Calculated properties

| Compound | Symmetry | Case | Theory | Remark | Result | measured |
|---|---|---|---|---|---|---|
| BaPbAu<sub>2</sub>As<sub>2</sub> | P-3m1 | +0.8% isotropic strain within the (11-20) plane | DFT (r2SCAN) | - | N(E) within ~0.2 eV of E<sub>F</sub> 0.147 states/eV per atom; ΔE vs. the undeformed cell 0.904 meV/atom; average in-plane stress (tensile positive) 0.763 GPa | - |
| CsLuCdSe3 | Cmcm | - | SCAN | - | enthalpy of formation -1.50 eV atom⁻¹ | - |
| In<sub>5</sub>AlN<sub>4</sub>Sb<sub>2</sub> | P3m1 | - | MS1 | - | N(E) within ~0.4 eV of E<sub>F</sub> 0.241 states/eV per atom | - |
| Pd<sub>5</sub>Al | Cmmm | - | r²SCAN+SOC | doubtful: the average over energy may be far from the value at the Fermi level itself, and can even change the other way | N(E) within ~0.2 eV of E<sub>F</sub> 0.809 states/eV per atom | - |
| Ti3SnC | Pm-3m | - | DFT (r2SCAN) | - | N(E) within ~0.2 eV of E<sub>F</sub> 1.092 states/eV per atom | - |
| YSc<sub>3</sub>Pd<sub>8</sub>Cu<sub>4</sub> | Immm | - | PET-OMat-S (machine-learned potential) | - | volume 15.9 A^3/atom | - |
| Ag7In | Fmmm | - | DFT (r2SCAN) | - | incompressibility 99 GPa | - |
| sanmartinite (ZnWO<sub>4</sub>) | - | +1% isotropic strain within the (010) plane | DFT (r2SCAN) | doubtful | hole eff. mass (directional harmonic avg.) 1.598 mₑ | - |
| Mg2Zn5Se2Te5 | R3m | - | PET-OMat-S (machine-learned potential) | - | shear modulus (VRH average) 17.95 GPa; isotropic Young's modulus in the Voigt–Reuss–Hill (VRH) scheme 47.14 GPa; elastic modulus C<sub>11</sub> 70.82 GPa; elastic modulus C<sub>12</sub> 30.35 GPa; elastic modulus C<sub>13</sub> 24.77 GPa; elastic modulus C<sub>33</sub> 77.22 GPa | - |
| Sc<sub>4</sub>Sb<sub>3</sub>Se | Cmmm | - | vdW-DF3-opt2 | - | N(E) within ~0.2 eV of E<sub>F</sub> 0.327 states/eV per atom | - |
| AlB2N3 | Cm | at 3 GPa | HSE06@PBE | - | theoretical band gap 3.69 eV | - |
| LaY3As4 | Cmmm | - | DFT (r2SCAN) | - | volume 26.0 A^3/atom | - |
| PdHg<sub>2</sub>Zn<sub>2</sub> | R-3m | - | PET-OMat-S (machine-learned potential) | without LO-TO splitting | ω<sub>max</sub>(Γ) 134 1/cm | - |
| Zr<sub>2</sub>TiPd<sub>2</sub>Si<sub>3</sub> | Cmc2<sub>1</sub> | - | DFT (PBEsol) | - | N(E) within ~0.4 eV of E<sub>F</sub> 0.503 states/eV per atom | - |
| RuGa<sub>2</sub> | Fddd | +1% isotropic strain within the (001) plane | hybrid DFT (HSE06) | - | length of lattice vector a 4.773 Å; b lattice parameter 8.254 Å; unit cell dimension c 8.627 Å; D<sub>calc</sub> 9.400 g/cm3; mean distance to the closest neighbouring atom 2.550 Å; shortest Ga–neighbor distance in the first coordination shell 2.550 Å | RuGa2 (orthorhombic TiSi2 type, Fddd): a = 8.19, c = 8.712 Å (ceramic, powder XRD, on the paper's own axes) |
| LiNbRhTl | F-43m | - | vdW-DF-C09 | - | hole eff. mass (directional harmonic avg.) 0.302 mₑ; shear modulus (VRH average) 52.80 GPa; isotropic Young's modulus in the Voigt–Reuss–Hill (VRH) scheme 141.2 GPa; elastic modulus C<sub>11</sub> 196.1 GPa; elastic modulus C<sub>12</sub> 118.8 GPa | - |
| WCu2Al | P4/mmm | - | DFT (r2SCAN) | - | volume 13.1 A^3/atom | - |
| ZnCd<sub>4</sub>Se<sub>2</sub>Te<sub>3</sub> | Cm | - | Stillinger-Weber (force field) | - | shear modulus (VRH average) 23.97 GPa; isotropic Young's modulus in the Voigt–Reuss–Hill (VRH) scheme 61.96 GPa; Poisson's ratio from the Hill-averaged bulk and shear moduli 0.292; polycrystalline P-wave velocity 3.751 km/s; transverse wave speed c<sub>T</sub> in a polycrystalline solid 2.031 km/s; elastic Debye temperature θ<sub>D</sub> 216.8 K | - |
| Pt5Ni4Ag | P4/mmm | - | PBEsol+DMFT | - | theoretical band gap 0.00 eV | - |
| Sb2Se2Te | R-3m | +2% uniaxial strain along [0001], other dimensions held | rVV10 | - | ΔE vs. the undeformed cell 1.643 meV/atom; σ (uniaxial, tension positive) 0.832 GPa | - |
| Mo<sub>2</sub>S<sub>2</sub>SeTe | - | 2D sheet, biaxial in-plane strain ε = +0.8% | DFT (PBEsol) | doubtful | E<sub>vac</sub> − E<sub>CBM</sub> 4.33 eV | - |
| NiCu<sub>3</sub>Al<sub>3</sub> | R3m | - | HISS | - | volume 12.9 A^3/atom | - |
| PdIn | Pm-3m | -1.5% biaxial strain in the (111) plane | mTASK | - | N(E) within ~0.2 eV of E<sub>F</sub> 0.288 states/eV per atom; mean Fermi velocity ⟨v<sub>F</sub>⟩ 12.08 10⁵ m/s | - |
| Sc<sub>5</sub>Sb<sub>4</sub>Se | I4/m | [100] axis strained uniaxially by +1.5% | hybrid DFT (HSE06) | - | N(E) within ~0.2 eV of E<sub>F</sub> 0.207 states/eV per atom | - |